| Formula | Space group | System | Method | Remark | Result | experiment |
|---|---|---|---|---|---|---|
| PbSiGe2 | R3m | - | GGA-PBE | - | a 4.227 Å; unit-cell parameter c 21.12 Å; density 5.802 g/cm3; ⟨dNN⟩ 2.517 Å; shortest Ge–X distance (X in the first shell) 2.418 Å; longest Ge bond length in the first coordination shell 2.778 Å | - |
| CNVZr | P3m1 | - | GGA-PBE | - | net magnetic moment μ 0.1 μB per atom | - |
| Na6SbBi | P-6m2 | -0.5% uniaxial strain along [1-100] | GGA-PBE | - | calculated band gap Eg 0.0 eV | - |
| HfPt2SSe5 | - | sheet, +2% uniaxial strain along a shortest lattice vector | GGA-PBE | - | in-plane strain perpendicular to the loading direction -0.500 % | - |
| B2 AuTi | Pm-3m | - | GGA-PBE | - | average DOS within approximately ±0.2 eV of the Fermi level 1.201 states/eV per atom; average vF 2.731 10⁵ m/s; spin polarization ratio near the Fermi energy 25.70 %; maximum site-projected spin moment 0.694 μB | AuTi (orthorhombic Pmma): ordered moment = 0.15 μB (for Ti, neutron diffraction) |
| Ca3Cu2O6Zn | P2/m | - | DFT-LDA | - | average DOS within approximately ±0.4 eV of the Fermi level 0.138 states/eV per atom | - |
| AgAl7 | P-6m2 | - | GGA-PBE | - | average DOS within approximately ±0.2 eV of the Fermi level 0.392 states/eV per atom | - |
| NiPd2PtSi4 | Pm | - | PET-OMat-S (machine-learned potential) | - | Hill shear modulus 59.05 GPa; Young's modulus (Voigt–Reuss–Hill average) 157.2 GPa | - |
| cubic GeTe | Fm-3m | - | HSE06@PBE | - | calculated band gap Eg 0.4 eV | GeTe (distorted rock salt, R3m): band gap = 0.6 eV |
| Bi2Ni3Sn2 | Cm | under an applied pressure of 9 GPa | DFT-LDA | - | mean atomic volume 17 Å³/atom | - |
| ScY | P-6m2 | under biaxial strain of -1.2% in the (0001) plane | PET-MAD-S 1.6 (machine-learned potential) | - | minimum optical phonon frequency ω_min at the Γ point (imaginary modes negative) 108.5 cm^-1 | - |
| trilithium vanadate | Pnma | - | r²SCAN | doubtful | hole effective mass (harmonic mean over directions) 4.029 m_0 | - |
| Al2BInP4 | P3m1 | +1.5% [0001] uniaxial strain, lateral dimensions fixed | HSE06@PBE | - | calculated minimum direct band gap 0.953 eV | - |
| Ta3VSe10 | Pm | - | PET-MAD-S 1.6 (machine-learned potential) | - | mean atomic volume 27 Å³/atom | - |
| ZrTiGe2 | Pmmn | - | PET-OMAD-S (machine-learned potential) | - | E_form -0.6 eV atom⁻¹ | - |
| Cs2LiGaCl6 | P4/mmm | - | GGA-PBEsol | - | hole effective mass (harmonic mean over directions) 1.515 m_0 | - |
| NbReS4 | - | freestanding sheet, +2.4% in-plane biaxial strain | GGA-PBE | - | me* 1.30 m_0 | - |
| ordered Sn0.25Si0.25Ge0.5 | Pmm2 | under biaxial strain of -3% in the (010) plane | r²SCAN | - | ΔE vs. the undeformed cell 22.35 meV atom⁻¹; ⟨σ∥⟩ (tension positive) -4.791 GPa | - |
| Al2PtRh | P4/mmm | - | r2SCAN+rVV10 | doubtful: it includes the strain energy of another functional's geometry | E_form -1.1 eV atom⁻¹ | - |
| cadmium silicon diarsenide | P3m1 | - | DFT-LDA | - | E_form 0.1 eV atom⁻¹ | CdSiAs2 (I-42d): formation enthalpy = -74.5 kJ/mol |
| Ge2Sb4SeTe7 | Cm | - | r2SCAN+rVV10 | - | mean atomic volume 31 Å³/atom | - |
| Ge4SSeTe2 | Pm | +3.38% shear, axes [100] and [010] | GLLB-SC | - | calculated band gap Eg 0.5 eV | - |
| Ag5In3Sb4 | Pmm2 | under biaxial strain of +0.8% in the (001) plane | MACE-MPA-0 (machine-learned potential) | - | mean atomic volume 25 Å³/atom | - |
| MoWAl2N4 | P3m1 | - | GGA-PBEsol | - | mean atomic volume 11 Å³/atom | - |
| ordered Ge0.5Si0.5O2 | Cmmm | +3% [010] uniaxial strain, lateral dimensions fixed | r2SCAN0 | doubtful: it includes the strain energy of another functional's geometry | ΔE vs. the undeformed cell 25.40 meV atom⁻¹ | - |
| ZrNiSi2 | Pmn21 | +0.8% biaxial strain in the (001) plane | GGA-PBE | - | average DOS within approximately ±0.2 eV of the Fermi level 0.287 states/eV per atom; ΔE vs. the undeformed cell 1.520 meV atom⁻¹; ⟨σ∥⟩ (tension positive) 2.177 GPa | - |
| F4HgRb2 | I4/mmm | under an applied pressure of 1.5 GPa | HSE06@PBE | - | calculated minimum direct band gap 5.321 eV | - |
| BaF3K | Pm-3m | - | GGA-PBEsol | doubtful | hole effective mass (harmonic mean over directions) 1.698 m_0 | - |
| BiSbSe3 | Pnma | -1% [010] uniaxial strain | PBE+D3(BJ) | - | mean atomic volume 27 Å³/atom | - |
| In8SeS4Te3 | Cmm2 | - | GGA-PBEsol | - | a 6.765 Å; b 11.42 Å; unit-cell parameter c 11.21 Å; density 5.783 g/cm3; ⟨dNN⟩ 2.763 Å; shortest In–X distance (X in the first shell) 2.499 Å | - |
| MgCdSn2O6 | R3 | - | GGA-PBE | - | hole effective mass (harmonic mean over directions) 2.366 m_0; Hill shear modulus 56.50 GPa; Young's modulus (Voigt–Reuss–Hill average) 148.3 GPa; stiffness matrix element C11 256.0 GPa; stiffness matrix element C12 119.4 GPa | - |
| ordered Si2.5Ge0.5P4 | Pm | - | GGA-PBEsol | - | E_form 0.0 eV atom⁻¹ | - |